{"formula": "L12 CrPt3", "xc": "vdW-DF2", "E_form [eV/atom]": -0.2}
{"formula": "Fe4O5", "sg": "Cmcm", "xc": "r2SCAN+D3", "K_0 [GPa]": 208, "lab value": "bulk modulus = 201 GPa (high-pressure Fe4O5, powder, 300 K, synchrotron XRD in diamond-anvil cell)"}
{"formula": "KClO4", "sg": "Pnma", "xc": "DFT-LDA", "remark": "of the electrons alone, at long wavelengths", "real part of the refractive index": 1.56, "Δn": 0.00370, "lab value": "refractive index = 1.4737 (orthorhombic, at 589 nm, single value)"}
{"formula": "K2NiF4-type Ba2ZrS4", "xc": "r2SCAN+D3", "calculated minimum direct band gap [eV]": 1.05}
{"formula": "B2 LaMg", "sg": "Pm-3m", "xc": "HSEsol", "volume [Å³/atom]": 31, "lab value": "volume = 31.05 Å³/atom (diffraction)"}
{"formula": "RbFeMo2O8", "sg": "P-3m1", "xc": "rev-vdW-DF2", "a-axis lattice constant [angstrom]": 5.722, "cell length c [angstrom]": 7.400, "lab value": "a = 5.69, c = 7.48 Å"}
{"formula": "rock-salt sodium fluoride", "xc": "r2SCAN+D3", "E_form [eV/atom]": -3.0, "lab value": "formation enthalpy = -575.4 kJ/mol (298 K)"}
{"formula": "epsilon-FeSi", "sg": "P213", "xc": "DFT-LDA", "longitudinal sound speed c_l [km/s]": 8.31, "shear sound velocity [km/s]": 4.86, "Θ_D [K]": 733, "lab value": "Debye temperature = 494 K (ε, powder, 300 to 850 K, from temperature dependence of Mössbauer absorption area, Mössbauer f-factor)"}
{"formula": "garnet-type Co3Al2Si3O12", "xc": "LAK", "K_0 [GPa]": 185}
{"formula": "Ba4Cu3Ge20 clathrate", "xc": "MS2", "E_form [eV/atom]": -0.3}
{"formula": "Bi3O4Cl", "sg": "C2/c", "case": "r2SCAN-optimized structure", "xc": "G0W0 from r2SCAN, plus r2SCAN's shift by spin-orbit coupling", "calculated minimum direct band gap [eV]": 3.83}
{"formula": "rock-salt yttrium monoantimonide", "xc": "RPBE", "K_0 [GPa]": 56, "lab value": "bulk modulus = 66 GPa (NaCl type)"}